Formula	Space group	Case	Method	Remark	Result	measured
K4Cl3F	Pm-3m	-	LAK	doubtful	hole effective mass (harmonic mean over directions) 4.485 m_e	-
A15 IrNb3	-	same cell size and shape as Nb3Au	DFT (PBEsol)	-	near-Fermi-level density of states (DOS, window half-width ≈ 0.2 eV) 0.660 states/eV per atom	-
antifluorite Li2S	Fm-3m	at 15 GPa	DFT (PBEsol)	without LO-TO splitting	highest Γ-point phonon frequency 509 cm-1	Li2S (Fm-3m) at ambient pressure: highest zone-centre phonon 373 cm⁻¹ (powder, Raman spectroscopy)
Pb4Te3Se	Pm-3m	-	DFT (PBE)	-	cell volume per atom 34.1 Å³ per atom	-
Cu2O	Pn-3m	-	DFT (r2SCAN)	-	average electron effective mass 0.92 m_e	electron mass 0.99 m_e (cuprite, polaron mass, before polaron correction)
NiAs-type PdTe	-	at 3 GPa	DFT (PBEsol)	-	ab-plane ρ × λ 11.38 10⁻¹⁶ Ω m²; ρ0λ along c 6.788 10⁻¹⁶ Ω m²	-
MgSiS3	R-3	-	DFT (PBEsol)	without LO-TO splitting	highest Γ-point phonon frequency 462 cm-1	-
MoV2B6	R-3m, no. 166	-	revPBE	doubtful: it includes the strain energy of another functional's geometry	formation energy -0.59 eV/atom	-
In2ScYN4	P4mm, no. 99	-	SCAN	-	average electron effective mass 0.35 m_e	-
rock-salt HfN	Fm-3m	at 20 GPa	DFT (PBE)	-	near-Fermi-level density of states (DOS, window half-width ≈ 0.2 eV) 0.276 states/eV per atom; Fermi velocity averaged over the Fermi surface 11.86 10⁵ m/s	-
SnAuPdSb	P3m1, no. 156	-	PET-MAD-S 1.6 (machine-learned potential)	-	B0 76 GPa	-
Cd4S3Se	P-43m	-	PET-OMat-S (machine-learned potential)	-	cell volume per atom 27.1 Å³ per atom	-